Computed values

Q: What does PBEsol+DMFT give for MoVS4 in P2/m?
A: The long-time d-shell moment in the paramagnet (maximum over sites) is 0.340 Bohr magnetons, the maximum instantaneous local moment of a d shell is 1.856 Bohr magnetons and the effective mass enhancement is 1.270.

Task: estimate the HSE06 result for Ca2ZnNi2 in Immm (+1.6% biaxial strain in the (100) plane, other dimensions held).
Answer: lowest zone-center optical phonon frequency (negative if imaginary) 76.96 cm-1

Q: What does r²SCAN give for PbZn3Se3Te in P3m1?
A: The volumetric mass density is 5.858 g/cm³, the mean nearest-neighbour (NN) spacing is 2.562 Å, the cell length a is 4.085 Å, the cell parameter along the c axis is 15.06 Å and the ⟨d⟩ from the Pb site to its 4 NNs is 3.066 Å.

Q: What does r²SCAN give for Mg2GeO4 (magnesium orthogermanate) in Fd-3m (+3% uniaxial strain along [001]) (remark: without LO-TO splitting)?
A: The highest Γ-point phonon frequency is 759 cm-1.
In experiments on unstrained Mg2GeO4 (Fd-3m), the highest zone-centre phonon is 777 cm⁻¹ (powder, Raman).

Q: What does PET-OMat-S (machine-learned potential) give for Ca2NiPtN in P4/mmm?
A: The Hill-averaged shear modulus GH is 44.59 GPa, the Hill-averaged Young's modulus is 113.9 GPa, the elastic stiffness c11 is 136.1 GPa, the elastic stiffness c12 is 34.70 GPa, the elastic stiffness c13 is 46.38 GPa and the elastic stiffness c33 is 287.6 GPa.

Q: What does r²SCAN give for MgCu2Ga in Fm-3m?
A: The density of states within about 0.2 eV of the Fermi energy is 0.200 states/eV per atom, the mean magnitude of the group velocity on the Fermi surface is 12.81 10⁵ m/s, the Hill-averaged shear modulus GH is 42.85 GPa, the Hill-averaged Young's modulus is 113.1 GPa, the elastic stiffness c11 is 128.4 GPa and the elastic stiffness c12 is 92.21 GPa.

Task: estimate the PBEsol result for LiTlS in P3m1.
Answer: average volume per atom 22.8 Å³ per atom

Q: What does HSE06 give for Ta2W2Cu in I4/mmm?
A: The ΔEf is 0.08 eV atom⁻¹.